Compound & Space group & Case & Functional & V/N [Å³/atom] & experimental value \\
\hline
rock salt TiN & Fm$\bar{3}$m & under 12 GPa & MEAM (force field) & 9 & TiN (Fm-3m) at ambient pressure: volume = 9.51 Å³/atom (diffraction) \\
ordered Mg$_{0.75}$Zn$_{0.25}$O & Pm$\bar{3}$m & - & WC & 9 & - \\
ordered Cd$_{0.5}$Hg$_{0.5}$Te & P3m1 & under biaxial strain of +1% in the (0001) plane & Stillinger-Weber (force field) & 34 & - \\
Ge$_{2}$ZrSiO$_{6}$ & P4/mmm & - & DFT (PBEsol) & 12 & - \\
V$_{4}$C$_{3}$N & Pm$\bar{3}$m & - & GFN1-xTB (tight binding) & 9 & - \\
PtTiSi & F$\bar{4}$3m & - & MACE-MPA-0 (machine-learned potential) & 17 & - \\
CaAg & Cmcm & +1% biaxial strain in the (001) plane & DFT (PBE) & 28 & unstrained CaAg (Cmcm): volume = 27.05 Å³/atom (diffraction) \\
ordered In$_{0.75}$Ga$_{0.25}$N & P3m1 & uniaxial [0001] strain of +1.6% & PET-OMat-S (machine-learned potential) & 15 & - \\
TaK$_{3}$O$_{8}$ & I$\bar{4}$2m & under biaxial strain of -1.6% in the (001) plane & r2SCAN meta-GGA & 15 & - \\
ThSbTe & P4/nmm & - & PET-OMat-S (machine-learned potential) & 30 & - \\
VTiHf$_{2}$O$_{8}$ & C2/m & - & DFT (PBEsol) & 11 & - \\
NbBiLi$_{2}$O$_{6}$ & R$\bar{3}$ & - & MACE-MPA-0 (machine-learned potential) & 12 & - \\